First-principles data

Within DFT (r2SCAN), Bi2MnHo3Ca3 (space group P-62m) is found to have a cell volume per atom of 30 Å3/atom.
CdMgP2S6 (space group C2) was studied in r2SCAN+rVV10, where its cell volume per atom equals 21 Å3/atom.
Within DFT (r2SCAN), Ta5VS4 (space group Aem2) is found to have a cell volume per atom of 18 Å3/atom.
Within DFT (r2SCAN), Cu5As2 (space group R-3m) is found to have a cell volume per atom of 16 Å3/atom. As measured, Cu5As2 (Ibam) has a volume of 13.57 Å³/atom (diffraction).